chalcopyrite InCuSe₂ by PET-OMat-S (machine-learned potential) → volume 25.4 Å³/atom [measured: volume = 24.24 Å³/atom (diffraction)]
inverse perovskite PbBa₃O by r2SCAN → volume 33.8 Å³/atom [measured: volume = 32.54 Å³/atom (diffraction)]
cubic CaCl₂ (Fm-3m) by PET-MAD-S 1.6 (machine-learned potential) → volume 25.1 Å³/atom [measured: CaCl2 (Pnnm): volume = 28.09 Å³/atom (diffraction)]
monoclinic VTi₅C₆ (C2/m) by PBEsol → volume 9.7 Å³/atom
rhombohedral BiW₃Hf₃Sb (R3) by PET-OMAD-S (machine-learned potential) → volume 18.7 Å³/atom
rocksalt InN by PET-OMat-S (machine-learned potential) → volume 13.1 Å³/atom [measured: InN (P63mc): volume = 15.39 Å³/atom (diffraction)]
wolframite-type NbScO₄ (P2/c) by PBE → volume 11.9 Å³/atom
rhombohedral BiSbSTe₂ (R3m) by PBE+D3(BJ) → volume 29.6 Å³/atom